Simulation summary

According to r2SCAN+rVV10, BaCdAsF [P4/nmm] has a highest AO figure of merit for longitudinal acoustic waves of 21.37 10⁻¹⁵ s³/kg, a pressure derivative of the average refractive index (dn/dP) of -0.77 10⁻³ per GPa and a maximum stress-optic coefficient of 23.36 per TPa. At the r2SCAN+rVV10 level, alpha-molybdenum ditelluride shows a cell volume per atom of 26 A^3/atom. In the lab, it shows a volume of 24.96 Å³/atom (diffraction). At the r2SCAN meta-GGA level, Cu12Al3Si [P4/mmm] shows a density ρ of 7.59 g/cm³, an energy relative to competing phases of 16 meV atom⁻¹, a cohesive energy Ec of 4.04 eV/atom and a density of states at the Fermi energy of 0.28 per eV per atom. According to r2SCAN+rVV10, chalcopyrite MgSiAs2 [I-42d] has a cell volume per atom of 23 A^3/atom. According to r2SCAN meta-GGA, Pd8Te [I4/mmm] has an E_f of -0.1 eV/atom. According to AMSET without the carriers' screening of phonons (r2SCAN's bands fitted to HSE06's, with spin-orbit coupling), Cu2MgSiSe3S [Cm] has an AMSET-calculated electron mobility μe at 600 K of 133 cm² V⁻¹ s⁻¹, a maximum n-type power factor at 600 K (AMSET) of 5.6 μW/(cm K²), an n-type Seebeck coefficient S (10¹⁹ cm⁻³, 600 K, AMSET) of -193 μV K⁻¹, a peak dimensionless figure of merit for electron carriers at 600 K with an assumed phonon thermal conductivity κph of 0.28, an electron mobility μe at 600 K along the second-highest-mobility axis (AMSET) of 135 cm² V⁻¹ s⁻¹ and an electron POP scattering rate at 600 K (undoped crystal) of 55.0 per ps. According to r2SCAN meta-GGA, silver tetracyanoborate [P-43m] has a static dielectric constant κ of 3. According to HSE06 hybrid DFT, Mg3ZnS4 [P-43m] has a theoretical energy gap of 4.1 eV. At the r2SCAN meta-GGA level, NaZn2InTe4 (102) [I-42m] shows an IP of 5.4 eV. At the r2SCAN meta-GGA level, the (11-20) surface of Ba3SrMg2Te2O12 [R3m] shows an E_surf of 1.3 J/m². According to at 0 K, r2SCAN, Rb2NdP5O15 [Cc] has a largest component of the clamped Pockels tensor of 0.81 pm/V, a maximum clamped n³r/ε (ε along the applied field) of 0.49 pm/V and a n³r^S in the optimum orientation of 3.3 pm/V. At the r2SCAN meta-GGA level, the (011) surface of Sc2SeS2 [Immm] shows an E_surf of 0.4 J/m². According to r2SCAN meta-GGA, Ca3Al3N5 [P-1] has an E_f of -1.4 eV/atom. At the r2SCAN+rVV10 level, the (001) surface of H3O2 [C2/c] shows an E_surf of 0.5 J/m². At the r2SCAN+D4 level, antimony(III) fluoride [Ama2] shows a magnetic moment per atom of 0.0 μ_B/atom. According to r2SCAN meta-GGA, Y2Mn2Ni15 [R-3m] has a cell volume per atom of 13 A^3/atom. According to r2SCAN meta-GGA, AgInSnS4 [P4122] has an E_f of -0.6 eV/atom. According to r2SCAN meta-GGA, Ti4SiC2 [Cmcm] (wavelength: 633, thickness: 10) has a yellowness (b*) of 3, a metric chroma (C*) of 3, a solar absorptivity of a planar surface of 46 %, a luminous transmittance in daylight (10 nm film) of 28 %, a width of the energy window where the principal components of Re ε differ in sign of 0.00 eV and a reflectivity difference ΔR between polarisations at λ = 633 nm of 9 points. At the r2SCAN with the gap of HSE06, with independent particles level, Gd6WO12 [R-3] shows a film k at 248 nm of 0.26 and a real part of the film's complex refractive index at 248 nm of 2.68. According to r2SCAN meta-GGA, FeSn3 [Cmce] has a modulus of elasticity in shear of 34 GPa and an E-modulus of 86 GPa. According to phonons at Γ and the response to a field (r2SCAN+rVV10), LiGeSbTe3 [P3m1] has a relative permittivity εr (static, AMSET input) of 244.4 and an effective polar optical phonon energy of 23 meV. At the r2SCAN meta-GGA level, lead bismuth niobate [I4/mmm] shows a r2SCAN electronic dielectric constant of 6.45. At the r2SCAN, from the Fermi surface level, Hf3SiC [Cmcm] shows a mean intraband plasma frequency of 4.04 eV. According to an optimally tuned hybrid (PBE-based), Cu2SiTe3 [Cc] has a SR exact-exchange weight from optimal tuning of 24.5 % and a spread of the Wannier function used for tuning of 5.00 Å². According to r2SCAN+rVV10, from the Fermi surface, Ba5SbTe2I2 [C2/m] has a mean intraband plasma frequency of 2.30 eV. At the AMSET without the carriers' screening of phonons (r2SCAN's bands fitted to HSE06's, with spin-orbit coupling) level, ilmenite sodium bismuthate(V) [R-3] shows a polar optical phonon (POP) fraction of intrinsic electron scattering at 900 K of 98 %, an n-type power factor anisotropy at 900 K (AMSET, best-axis peak over worst-axis value at the same doping) of 1.6, a maximum n-type power factor along the best axis at 900 K (AMSET) of 2.8 μW/(cm K²), an electron conductivity σn at 900 K (10¹⁹ electrons/cm³, AMSET) of 14 S/cm and an AMSET carrier mobility at an n-type doping level of 10¹⁹ cm⁻³ and T = 900 K of 8 cm² V⁻¹ s⁻¹. At the r2SCAN meta-GGA level, ZnAl10O16 [R3m] shows a maximum directional lattice thermal conductivity at 300 K from the Boltzmann transport equation with r2SCAN of 22.12 W/m·K. According to r2SCANh, NaGaGe2O6 [C2/c] has a theoretical smallest valence-to-conduction band separation at the same k-point of 4.92 eV, a theoretical band-gap energy (incl. SOC) of 4.68 eV, a density ρ of 4.90 g/cm³ and an energy relative to competing phases of -8 meV atom⁻¹. According to r2SCAN, with independent particles, Mg3FeAl3Ge2 [P-62m] has a film k at 248 nm of 3.20 and a real part of the film's complex refractive index at 248 nm of 1.12. According to r2SCAN meta-GGA, Ti3B3N [Cmcm] has a Drude plasma frequency calculated with r2SCAN of 3.00 eV, a r2SCAN resistivity of a square wire of width 8 nm at 300 K of 51.6 μΩ-cm, a phonon-limited resistivity at 77 K from the Ziman formula (r2SCAN) of 2.55 μΩ-cm, a r2SCAN Drude scattering time τ at 300 K of 14.6 fs, a r2SCAN phonon-limited TCR at 300 K of 0.455 % per K and a maximum-to-minimum directional resistivity ratio of 1.46. At the r2SCAN meta-GGA level, Fe6AlGe [P4/mmm] shows a cell volume per atom of 12 A^3/atom. At the r2SCANh level, ZnAlAsS [R3m] shows a cell volume per atom of 21 A^3/atom.